r2SCAN meta-GGA run on BiDy3O3 [P-1, #2] (remark: 4f levels left out) finished: calculated band gap = 0.34 eV
r2SCAN+rVV10 run on CsGe2Cl5(001) slab [Pmn21, #31] finished: γ_surf = 0.17 J/m²
r2SCAN meta-GGA run on MoNb4Ti2Hf(01-15) slab [R3m, #160] finished: γ_surf = 2.27 J/m²
r2SCAN meta-GGA run on PdCu5Zn6 [P-3m1] finished: r2SCAN resistivity of a square wire of width 8 nm at 300 K = 12.8 μΩ-cm
HSE06, on the structure from r2SCAN+U, of the electrons alone, at long wavelengths run on MoTiGdNaO6 [P21, #4] finished: refractive index n = 2.565, linear birefringence = 0.295
isotropic Eliashberg theory in r2SCAN run on TcMo2Si [P42/mmc, #131], spin-orbit: if heavy finished: isotropic Eliashberg T_c = 3.4 K
r2SCAN meta-GGA run on La4Ir6O19 [I23] finished: percentage of the positive CTE contribution offset by negative-Grüneisen modes at 300 K (r2SCAN) = 0.00 %, fully quasi-harmonic mean linear thermal expansivity at T = 300 K computed with r2SCAN = 8.2 ×10⁻⁶ K⁻¹, estimated high-T (∂P/∂T)_V from r2SCAN = 3.97 MPa/K
r2SCAN+rVV10 run on ordered KAl2Ge0.5Si0.5As(0001) slab [P3m1, #156] (remark: may be polar) finished: γ_surf = 0.59 J/m²
perturbation theory for phonon-assisted absorption (PBEsol, moved to HSE06's band edges) run on zinc-blende Ge0.5Si0.5 finished: phonon-assisted absorption coefficient at E_g + 0.2 eV and 10 K = 22.2 per cm, phonon-assisted α for ħω just above E_g = 57.2 per cm
DFT (PBEsol) run on CoAl4Ge [I4/mcm] finished: mass per unit volume = 4.33 g/cc, E_compound − E_competing phases = 99 meV atom⁻¹, D(E_F) = 0.36 per eV per atom
Boltzmann equation in r2SCAN+U run on SrCu10O6 [Aea2], temperature: 300 finished: κ_l,avg (300 K, phonon BTE, r2SCAN+U) = 0.97 W/m-K, minimum over directions of the lattice thermal conductivity κ_l at 300 K from Boltzmann transport using r2SCAN with a Hubbard U correction = 0.84 W/m-K, κ_L,max/κ_L,min at 300 K from the r²SCAN+U phonon BTE = 1.31, mean relative phonon linewidth at 300 K (r2SCAN+U) = 3.8 %, r2SCAN+U coherence fraction κ_C/(κ_P + κ_C) at 300 K = 43 %
DFT (PBEsol) run on MgZr4N6 [C2/m], (11-1) surface finished: γ_surf = 1.40 J/m²
r2SCAN, static, by perturbation theory run on ScAl3B4O12 [R32, #155] finished: largest zero-frequency second-harmonic coefficient d for co-polarized fields = 3.13 pm/V, powder-averaged static SHG coefficient = 2.16 pm/V
r2SCAN+rVV10 run on ZrMgLa2S6 [P21/c, #14] finished: heat of formation = -2.18 eV per atom
r2SCAN+rVV10 run on ordered SnTe0.5Se0.5 [P21/c, #14] finished: aa component of the lattice thermal conductivity tensor at 300 K (BTE with r2SCAN force constants) = 1.52 W/m-K, b-axis κ_l at T = 300 K obtained by solving the BTE with the r²SCAN functional = 0.98 W/m-K, c-axis lattice thermal conductivity at 300 K from the Boltzmann transport equation with r2SCAN = 0.67 W/m-K, MFP below which phonons contribute 50% of κ_lat at 300 K (r²SCAN, BTE) = 15.7 nm, isotope-pure κ_ph at T = 300 K, averaged over directions (BTE, r2SCAN) = 1.07 W/m-K, proportion of heat-carrying phonon scattering due to four-phonon interactions in an r2SCAN BTE calculation at 300 K = 15.9 %
the Bethe-Salpeter equation (on r2SCAN's bands) run on In2P3Cl3F12 [R3, #146], gap: G0W0 finished: lowest singlet exciton binding energy from the Bethe–Salpeter equation = 2.499 eV, energy of the first bright exciton relative to the lowest singlet exciton = 254 meV, splitting between the lowest singlet and the first non-dark singlet = 0.000 meV, first bright exciton's total oscillator strength = 0.36 per nm³, polarization-maximized oscillator strength of the lowest bright excitonic transition = 0.5 per nm³, ΔE_ST = 1043.9 meV
Boltzmann equation in r2SCAN run on BeSi3As2 [I-4m2, #119], temperature: 300 finished: Tr(κ_L)/3 (r2SCAN, T = 300 K) = 74.3 W/m-K, lattice contribution to the thermal conductivity along the least conducting axis at 300 K, calculated by solving the BTE with the r²SCAN functional = 51.83 W/m-K, ratio of κ_L in the most conductive direction to that in the least conductive at 300 K (Boltzmann transport, r²SCAN) = 1.65, mean phonon Γ/ω at 300 K (r2SCAN BTE) = 0.29 %, fractional contribution of intermode tunnelling to κ_ph at T = 300 K from the phonon Boltzmann equation in r2SCAN = 0.07 %
r2SCAN+rVV10 run on NaCl-type TmSb finished: mass per unit volume = 8.59 g/cc, D(E_F) = 0.112 per eV per atom
HSE06 hybrid DFT run on Y2CS [P63/mmc, #194] finished: calculated band gap = 0.58 eV
r2SCAN meta-GGA run on TiC2 [C2/c, #15] finished: mass per unit volume = 3.98 g/cc, E_compound − E_competing phases = 689 meV atom⁻¹, cohesive energy = 6.60 eV per atom, D(E_F) = 0.40 per eV per atom
r2SCAN meta-GGA run on InS [Pnnm] finished: mass per unit volume = 4.45 g/cc, E_compound − E_competing phases = -42 meV atom⁻¹, cohesive energy = 3.38 eV per atom; vs expt.: density 5.18 g/cm³
r2SCAN meta-GGA run on BiSnPtIr2Hf2ScTe [Cm, #8] finished: rigidity modulus = 63 GPa, Young's modulus = 166 GPa
r2SCAN meta-GGA run on ordered Mg0.8Zn0.2O [I4/m, #87] finished: volume per atom = 9.4 Å^3/atom
HSE06, on the structure from r2SCAN+rVV10 run on HfOSe [P213, #198] finished: HSE06 electronic dielectric constant = 7.20
r2SCAN meta-GGA run on Ca4SnTe5 [P-3m1] finished: mass per unit volume = 4.64 g/cc, E_compound − E_competing phases = 33 meV atom⁻¹, cohesive energy = 3.85 eV per atom
r2SCAN meta-GGA run on AlTi2Mg3B12 [P6mm, #183] finished: heat of formation = -0.49 eV per atom
r2SCAN+U run on NiTeO3 [R-3, #148] finished: volume per atom = 15.2 Å^3/atom
r2SCAN+rVV10 run on W2TaAs3 [P-6m2, #187] finished: heat of formation = -0.14 eV per atom
HSE06 hybrid DFT run on SnTi2BaO6 [R3m, #160] finished: calculated direct band gap = 2.83 eV, calculated band gap in the presence of spin-orbit coupling = 2.65 eV
r2SCAN meta-GGA run on AlBa3N3 [P21/c, #14], temperature: 300 finished: largest eigenvalue of κ_lat (r2SCAN, phonon BTE, T = 300 K) = 2.02 W/m-K, isotope-pure κ_ph at T = 300 K, averaged over directions (BTE, r2SCAN) = 1.73 W/m-K, proportion of heat-carrying phonon scattering due to four-phonon interactions in an r2SCAN BTE calculation at 300 K = 6.3 %, MFP below which phonons contribute 50% of κ_lat at 300 K (r²SCAN, BTE) = 23.7 nm, aa component of the lattice thermal conductivity tensor at 300 K (BTE with r2SCAN force constants) = 1.41 W/m-K, b-axis κ_l at T = 300 K obtained by solving the BTE with the r²SCAN functional = 1.80 W/m-K
G0W0@PBEsol run on Rh3NiFe8 [P4/mmm, #123], start: PBEsol finished: G0W0/PBEsol hot-electron lifetime at 2 eV = 2.4 fs, electron IMFP at 2 eV from PBEsol-based G0W0 = 0.9 nm, quasihole lifetime at 2 eV from one-shot GW on top of PBEsol = 3.4 fs, hot-hole inelastic scattering length at 2 eV by G0W0 starting from PBEsol = 0.5 nm, electron IMFP at 5 eV from PBEsol-based G0W0 = 1.2 nm, majority-to-minority electron IMFP ratio λ↑/λ↓ at 2 eV from G₀W₀ with a PBEsol starting point = 30.3
Boltzmann equation in PET-OMat, on a structure that the potential relaxed and DFT didn't run on MgO [Fm-3m, #225], temperature: 300 finished: MLIP-BTE fraction of phonon thermal conductivity arising from intermode tunneling at 300 K = 0.59 %, fractional four-phonon scattering rate Γ_4/Γ_tot of heat-carrying phonons at 300 K from the Boltzmann transport equation (BTE) using an ML interatomic potential = 12.2 %, phonon MFP at 50% of cumulative κ_L at 300 K from the Boltzmann transport equation with an MLIP = 34.3 nm, aa component of the lattice thermal conductivity tensor at 300 K (phonon Boltzmann equation, ML interatomic potential) = 44.90 W/m-K, κ_ph,b (300 K, MLIP + BTE) = 44.90 W/m-K, κ_ph ∥ c (300 K, BTE, ML potential) = 44.90 W/m-K; vs expt.: thermal conductivity 38 W/(m K) (polycrystal, 311 K, spectroscopically pure), thermal conductivity 52 W/(m K) (300 K, handbook value)